First-principles data

| crystal | symmetry | case | functional | remark | result | expt. |
|---|---|---|---|---|---|---|
| B2 MgLi | Pm-3m | - | DFT-LDA | - | average DOS within approximately ±0.2 eV of the Fermi level 0.404 states/eV per atom; ⟨v_F⟩ 8.940 10⁵ m/s | - |
| ordered PbSe0.8Te0.2 | C2/m | at 0.5 GPa | DFT (PBEsol) | - | computed energy band gap 0.25 eV | - |
| TiN | - | on the lattice of ZrN | PBE+D2 | - | average DOS within approximately ±0.2 eV of the Fermi level 0.607 states/eV per atom; ⟨v_F⟩ 5.313 10⁵ m/s | - |
| Pt3NiAl2 | Pmma | - | DFT (PBE) | - | length of lattice vector a 16.40 Å; b lattice parameter 3.815 Å; unit-cell edge length c 5.446 Å | - |
| Co3Ni4Si4 | P3m1 | on the lattice of Co3Ni4Ge4 | DFT (PBEsol) | - | computed energy band gap 0.00 eV | - |
| Au7Ag3Sn2Bi3 | P3m1 | - | rev-vdW-DF2 | doubtful: it includes the strain energy of another functional's geometry | E_f 0.05 eV/atom | - |
| L12 TiPt3 | Pm-3m | - | DFT (PBEsol) | - | average volume per atom 14.8 Å³/atom | volume 14.80 Å³/atom (diffraction) |
| CaHfO2S | P4/mmm | at 3 GPa | SevenNet-l3i5 (machine-learned potential) | - | elastic constant C44 34.74 GPa | - |